First-principles data

## zinc-blende AlP in F-43m
PET-MAD-S 1.6+D3(BJ) (machine-learned potential) results
cell volume per atom: 20 A^3/atom

## Al8Sb3As3Bi2 in Fmm2, orthorhombic
GGA-PBE results
cell volume per atom: 28 A^3/atom

## AlGaIn4As6 in Cm, monoclinic
LAK results
cell volume per atom: 28 A^3/atom

## In8AuCuMn2 in P422, tetragonal
GGA-PBE results
remark: not the ground state
cell volume per atom: 21 A^3/atom

## TaBa2LaO6 in C2/m, monoclinic
GGA-PBEsol results
cell volume per atom: 16 A^3/atom

## AlGaInSb3 in Pm, monoclinic
PET-OMat-S+D3(BJ) (machine-learned potential) results
cell volume per atom: 31 A^3/atom

## GaScO3 in Cm, monoclinic
MACE-MPA-0+D3(BJ) (machine-learned potential) results
cell volume per atom: 11 A^3/atom

## SnSiO4 in Cmmm, orthorhombic
rigid-ion Morse (force field) results
cell volume per atom: 10 A^3/atom

## Al in Fm-3m
SCAN results
cell volume per atom: 16 A^3/atom
expt.: volume = 16.60 Å³/atom (diffraction)

## WTiGe2Si2 in F222, orthorhombic
GGA-PBEsol results
cell volume per atom: 14 A^3/atom

## Zr2Hf2CN3 in P-3m1, trigonal
GGA-PBEsol results
cell volume per atom: 12 A^3/atom

## NbTaLi2O6 in R3, rhombohedral
PET-MAD-S 1.6 (machine-learned potential) results
cell volume per atom: 10 A^3/atom

## Pt2Pd2SiGe3 in Pm, monoclinic
DFT-LDA results
cell volume per atom: 16 A^3/atom

## AlNbO4 in I-4m2
GGA-PBEsol results
cell volume per atom: 11 A^3/atom

## Ga2PAs in C2/m
MACE-MPA-0 (machine-learned potential) results
cell volume per atom: 22 A^3/atom

## MgSn2O3 in P21/m
GGA-PBE results
cell volume per atom: 16 A^3/atom

## Al2Li3 in R-3m, rhombohedral
GGA-PBE results
cell volume per atom: 16 A^3/atom

## AlSrGeH in P3m1, trigonal
GGA-PBEsol results
cell volume per atom: 19 A^3/atom

## TiO2 in Pnma, orthorhombic
Buckingham (force field) results
cell volume per atom: 17 A^3/atom
expt.: TiO2 (P42/mnm): volume = 10.38 Å³/atom (diffraction)

## ZrMo2O8 in P-3m1
PBE+D3(BJ) results
cell volume per atom: 16 A^3/atom
expt.: ZrMo2O8 (C2/c): volume = 13.00 Å³/atom (diffraction)

## Sn2STe in Cm, monoclinic
PET-OMat-S (machine-learned potential) results
cell volume per atom: 29 A^3/atom

## WCa2SeO8 in I-4, tetragonal
GGA-PBE results
cell volume per atom: 13 A^3/atom

## Sc9B3InSn2 in P-3m1, trigonal
GGA-PBEsol results
cell volume per atom: 20 A^3/atom

## ZrHfO4 in P2_1/c, monoclinic
GGA-PBE results
cell volume per atom: 13 A^3/atom

## GaAlCdSe4 in I-4, tetragonal
LAK results
cell volume per atom: 27 A^3/atom

## Al2In3PAs4 in Cm, monoclinic
PET-OMat-S (machine-learned potential) results
cell volume per atom: 26 A^3/atom

## Y2GeSiO7 in Cm
SevenNet-0 (machine-learned potential) results
cell volume per atom: 14 A^3/atom

## rock-salt SnSb in Fm-3m, cubic
SevenNet-l3i5 (machine-learned potential) results
cell volume per atom: 30 A^3/atom
expt.: volume = 28.79 Å³/atom (diffraction)

## In4Te2SeS in Pm, monoclinic
PET-OMat-S+D3(BJ) (machine-learned potential) results
cell volume per atom: 32 A^3/atom

## SnS in Pnma, orthorhombic
GGA-PBEsol results
cell volume per atom: 23 A^3/atom
expt.: volume = 24.19 Å³/atom (diffraction)

## NaK in Pm-3m, cubic
r²SCAN results
cell volume per atom: 55 A^3/atom

## Sc3SN2 in Immm
GGA-PBEsol results
cell volume per atom: 13 A^3/atom